crystal, symmetry, method, formation energy [eV per atom], experiment
ZrZn, Pm-3m, optB88-vdW, -0.28, -
Cd₆SiGeO₂, "Imm2, orthorhombic", PBE, -0.14, -
Pd2Ga, P-62m, LDA, -0.61, "Pd2Ga (Pnma): formation enthalpy -193 kJ/mol (give or take 0.021, by high-temperature direct synthesis calorimetry)"
CuScO₂, "P6̄m2, hexagonal", PW91, -2.06, -